Compound & Space group & Case & lab value & Method & Remark & Result \\
\hline
Cr$_{3}$Ge & No. 223 & ε$_{biax}$ = -1% in the (001) plane & unstrained Cr3Ge (A15, Pm-3n): band gap 0 eV (a metal, no gap) & DFT-PBE & - & calculated band-gap energy 0.00 eV \\
GeSi$_{3}$ & No. 115 & - & - & hybrid DFT (HSE06) & - & calculated minimum direct band gap 1.278 eV \\
SnSi2O6 & C222 & on the lattice of GeSi2O6 & - & revPBE & - & calculated minimum direct band gap 3.337 eV \\
Nb$_{5}$P$_{6}$ & No. 193 & - & - & MACE-MPA-0 (machine-learned potential) & - & elastic stiffness constant C$_{44}$ 88.76 GPa \\
SnSiO4 & I-4 & - & - & GLLB-SC & - & average electron effective mass 0.68 m_0 \\
Ni$_{2}$PdIrSi$_{4}$ & No. 6 & - & - & DFT-PBEsol & - & density of states N(E) averaged over approximately E$_{F}$ ± 0.2 eV 0.246 states/eV per atom \\
NiAs$_{2}$ & No. 15 & - & NiAs2 (β, rammelsbergite, marcasite type, Pnnm): band gap 0.05 eV (ceramic, thermal gap, approximate, from data at 400-500 K, resistivity vs temperature) & SCAN & doubtful: the k-points may have missed a band edge, or a crossing of bands & calculated band-gap energy 0.38 eV \\
wolframite-type WNiO$_{4}$ & - & ε_[100] = +2.4%, uniaxial & unstrained WNiO4 (wolframite, P2/c): band gap 2.97 eV & BLYP & - & calculated band-gap energy 0.56 eV \\
Sc2V2GeSi & P4mm & +2% uniaxial strain along [100], other dimensions held & - & DFT-PBE & - & magnetic moment per atom 0.13 μ_B/atom \\
AlScN$_{2}$ & No. 123 & shear strain of +1.5% between the [100] and [001] directions & - & DFT (r2SCAN) & - & average electron effective mass 0.28 m_0 \\
WC-type MoN & No. 187 & - & - & PBE+rVV10L & - & density of states N(E) averaged over approximately E$_{F}$ ± 0.2 eV 0.555 states/eV per atom; average v$_{F}$ 6.186 10⁵ m/s; E − E(P63mc) 98.13 meV per atom \\
Hf$_{3}$W$_{4}$Si$_{5}$ & No. 8 & ε$_{biax}$ = +1.5% in the (001) plane & - & DFT-PBE & - & V/N 17.1 Å^3/atom \\
TaNb3Se8 & P2/m & +0.75% uniaxial strain along [100] & - & MACE-MPA-0 (machine-learned potential) & - & V/N 22.4 Å^3/atom \\
ZnAg$_{3}$ & No. 221 & - & - & DFT-PBEsol & - & volumetric mass density 10.10 g/cm^3; mean nearest-neighbour distance 2.828 Å; lattice parameter a 3.999 Å; average of the 12 shortest interatomic distances from the Ag site 2.828 Å \\
PbTiBa$_{2}$O$_{6}$ & No. 225 & - & - & PW91 & - & average electron effective mass 0.37 m_0 \\
Sn$_{2}$TiS$_{3}$Se$_{3}$ & No. 156 & -2.25% equibiaxial strain in (0001), other strain components zero & - & PBE+D3(BJ) & - & E$_{strained}$ − E$_{unstrained}$ 11.71 meV per atom; half-trace of the in-plane stress tensor (compression negative) -3.624 GPa \\
ScGeSbTe$_{4}$ & No. 3 & - & - & SCAN & doubtful: it includes the strain energy of another functional's geometry & formation energy per atom -0.41 eV atom⁻¹ \\
SnSe$_{2}$O$_{6}$ & No. 205 & - & - & mBJ & - & calculated minimum direct band gap 4.357 eV \\
cubic perovskite CrPbO$_{3}$ & - & fixed PbTiO$_{3}$ cell & - & PBEsol+U & - & magnetic moment per atom 0.40 μ_B/atom \\
TiAg & Pm-3m & on the lattice of LuAg & - & WC & without LO-TO splitting & top zone-centre optical mode 113 cm^-1 \\
In$_{2}$Pb$_{3}$O$_{6}$ & No. 139 & - & - & DFT-PBEsol & - & average electron effective mass 0.46 m_0 \\
MoHfTa$_{2}$Se$_{8}$ & No. 156 & - & - & PBE+D3(BJ) & - & volumetric mass density 8.119 g/cm^3; mean nearest-neighbour distance 2.599 Å; lattice parameter a 3.439 Å; lattice constant c 25.32 Å; average of the 6 shortest interatomic distances from the Hf site 2.638 Å \\
Al$_{3}$Ga$_{2}$InP$_{6}$ & No. 6 & ε$_{biax}$ = +1% in the (010) plane & - & GLLB-SC & - & directionally averaged hole effective mass (harmonic mean) 0.363 m_0 \\
alpha-WO$_{3}$ & No. 129 & - & - & DFT (LDA) & without LO-TO splitting & top zone-centre optical mode 1062 cm^-1 \\
ReTiS$_{4}$ & No. 187 & - & - & DFT (LDA) & doubtful: it includes the strain energy of another functional's geometry & formation energy per atom -0.91 eV atom⁻¹ \\
BaTi2O5 & C2 & -3.6% biaxial strain in the (100) plane & unstrained BaTi2O5 (C2): volume 12.70 Å³/atom (293 K, diffraction) & PET-OMat-S+D3(BJ) (machine-learned potential) & - & V/N 12.3 Å^3/atom \\
Au3Cu & Pm-3m & - & - & optB88-vdW & - & bulk modulus 143 GPa \\
InCuAgPd & No. 156 & - & - & PET-OMat-S (machine-learned potential) & - & V/N 17.3 Å^3/atom \\
TaVCSn & No. 25 & at a pressure of 10 GPa & - & PET-MAD-S 1.6 (machine-learned potential) & - & V/N 16.1 Å^3/atom \\
TiMoAgCu2 & I4mm & - & - & MACE-MPA-0 (machine-learned potential) & - & elastic stiffness constant C$_{44}$ 68.15 GPa; Hill-averaged Poisson ratio 0.368; polycrystalline longitudinal elastic wave velocity v$_{l}$ 4.678 km s⁻¹; polycrystalline shear wave velocity 2.138 km s⁻¹; θ$_{D}$ from the mean sound velocity 291.5 K \\
In2B3PSb4 & R3m & - & - & DFT-PBE & - & volumetric mass density 5.808 g/cm^3; mean nearest-neighbour distance 2.342 Å; lattice parameter a 3.408 Å; lattice constant c 66.51 Å; average first-shell bond length around the B site 2.151 Å \\
VAlO$_{2}$Se$_{2}$ & No. 187 & at a pressure of 4 GPa & - & PBE+D3(BJ) & - & magnetic moment per atom 0.07 μ_B/atom \\